Simulation summary

PBEsol run on BaSrF2 (R-3m) finished: modulus of rigidity (Hill average) = 16.00 GPa, Hill Young's modulus E_H = 41.99 GPa, single-crystal elastic constant C11 = 60.35 GPa, single-crystal elastic constant C12 = 27.50 GPa, single-crystal elastic constant C13 = 23.98 GPa, single-crystal elastic constant C33 = 63.55 GPa
PBEsol run on La₂MgOY (P4/mmm, no. 123) finished: volume per atom = 24.4 Å^3/atom
HSE12s run on InAl3N2As2 (P3m1) finished: K_0 = 108 GPa
PBEsol run on AuNiPb₂ (P3̄m1, no. 164) finished: single-crystal elastic constant C13 = 70.43 GPa, single-crystal elastic constant C33 = 147.4 GPa, single-crystal elastic constant C44 = 36.63 GPa, ν_VRH = 0.352, longitudinal sound velocity v_l (polycrystalline) = 3.046 km/s, transverse acoustic velocity v_T in polycrystalline form = 1.455 km/s
BLYP run on NbRuSi (P6̄m2, no. 187) finished: density of states within about 0.2 eV of the Fermi energy = 0.580 states/eV per atom, mean Fermi speed = 4.932 10⁵ m/s
HSE06 run on Mg₂O₈W₃ (P6₃mc, no. 186) (remark: doubtful: the cells may differ in a second way, such as a distortion that only some of them made, so their differences needn't come from the stated change) finished: formation energy from the elements = -2.21 eV atom⁻¹
LDA run on MgAl2O4 spinel (Fd-3m), +2% uniaxial strain along [110] finished: volume per atom = 9.4 Å^3/atom [experimental value: unstrained MgAl2O4 (Fd-3m): volume 9.87 Å³/atom (diffraction)]
HSE06 run on O₈PbSr₆ (Fm3̄m, no. 225) finished: calculated minimum direct band gap = 3.059 eV
LDA run on K2HfF4BrCl (Cm) (remark: doubtful: it includes the strain energy of another functional's geometry) finished: enthalpy of mixing ΔH_mix from the C2/m end members K₂HfF₄Cl₂ and K₂HfF₄Br₂ = -3.243 meV per atom
AM05 run on L12 AlCu₃ (Pm3̄m, no. 221) (remark: doubtful: it includes the strain energy of another functional's geometry) finished: formation energy from the elements = -0.18 eV atom⁻¹ [experimental value: AlCu3 (phase not stated): formation enthalpy -16.8 kcal/mol (298 K)]
PBEsol run on Mg3NbSbO8 (R3m) finished: volume per atom = 12.0 Å^3/atom
LDA run on Al₂CuLiSe₄ (I4̄, no. 82) finished: ε(0) = 8.6
BEEF-vdW run on Cu₃La₂Ni (Pmm2, no. 25) finished: calculated energy gap = 0.00 eV
LDA run on GeSi₆Sn (P4̄2m, no. 111), (001) plane strained biaxially by +2.4% finished: calculated minimum direct band gap = 0.148 eV
HSE06 run on BaCaS₂ (R3̄m, no. 166), (0001) plane strained biaxially by +1.6% finished: volume per atom = 28.3 Å^3/atom
EAM (force field) run on Ti3Cu2 (I4/mmm), at 4 GPa finished: lowest optical-branch frequency at the BZ center (negative for an imaginary mode) = 149.2 cm^-1